Simulation summary

Compound, Symmetry, System, Functional, Remark, Result, experiment
rhombohedral AlGaO3, "R3m, No. 160", "free-standing 2D crystal, 2-layer slab", rev-vdW-DF2, -, theoretical band gap 0.00 eV, "AlGaO3 (alloy, R-3c): band gap = 6.45 eV (film, XPS energy-loss onset)"
ε-H2Hf, -, "neutral H vacancy (V_H), H-rich limit, 48-atom supercell", DFT (PBEsol), -, formation energy 0.77 eV, -
monoclinic Cl4Zr, "P2/c, No. 13", -, MACE-MPA-0+D3(BJ) (machine-learned potential), -, volume 28.4 Å³/atom, volume = 27.82 Å³/atom (diffraction)
Hf3Zr3C2N2, P1, "S substituting for N (next to 4 Hf and 2 Zr), 1 in 6", DFT-LDA, -, density of states within about 0.4 eV of the Fermi level 0.499 states/eV per atom, -
(010)-oriented marcasite FeTe2 surface, "Pnnm, No. 58", film thickness 18.8 Å, r2SCAN meta-GGA, doubtful: it includes the strain energy of another functional's geometry, surface energy 0.96 J/m2, -
Ge2NBr, Pmn21, "sheet, 1 layer", rev-vdW-DF2, -, ionization potential 5.55 eV, -
monoclinic Li2NbO6Ta, "C2/m, No. 12", -, SevenNet-0 (machine-learned potential), -, volume 12.5 Å³/atom, -
WMoN2, P63/mmc, -, DFT-LDA, -, density of states within about 0.4 eV of the Fermi level 0.406 states/eV per atom, -
HLi4N, -, "thin (001)-oriented layer, ~10 Å thick, outermost Li replaced by Ag", WC, -, electron affinity 3.68 eV, -
(010)-oriented h-Al2Ti surface, -, film thickness 12.1 Å, r2SCAN meta-GGA, doubtful: it includes the strain energy of another functional's geometry, surface energy 1.71 J/m2, -
trigonal AlGa3In2N6, "P3m1, No. 156", "neutral Al on the In site (Al_In) (site 1 of 2), 36-atom simulation cell, with respect to the elemental phases", revPBE+D3(BJ), doubtful: it includes the strain energy of another functional's geometry, formation energy -3.07 eV, -
rhombohedral AlInS3, "R3c, No. 161", "P-for-S substitution (P_S), 1 out of 18", PBE+D3(BJ), doubtful: it includes the strain energy of another functional's geometry, substitution energy 2.37 eV, -